Q: What does TPSS give for AgAl3 [Pm-3m, no. 221]?
A: The volume is 17 Å^3/atom.

Q: What does LAK give for lithium nitrate [R-3c, no. 167]?
A: The volume is 9 Å^3/atom.

Q: What does DFT-PBEsol give for AgCuSn2 [P-3m1, no. 164]?
A: The volume is 20 Å^3/atom.

Q: What does PET-OMAD-S (machine-learned potential) give for antifluorite disodium telluride?
A: The volume is 32 Å^3/atom.
In the lab, it shows a volume of 32.60 Å³/atom (diffraction).

Q: What does Stillinger-Weber (force field) give for zinc-blende CdSe [F-43m] (+0.8% biaxial strain in the (001) plane)?
A: The volume is 28 Å^3/atom.
Experiment gives unstrained CdSe (P63mc) a volume of 28.05 Å³/atom (diffraction).

Task: estimate the optB86b-vdW result for Li2GeN2 [I4/mmm, no. 139].
Answer: volume 15 Å^3/atom

Q: What does rVV10 give for AuCu2In [P3m1]?
A: The volume is 17 Å^3/atom.

Q: What does DFT-r2SCAN give for NbMo3N4 [P-6m2]?
A: The volume is 10 Å^3/atom.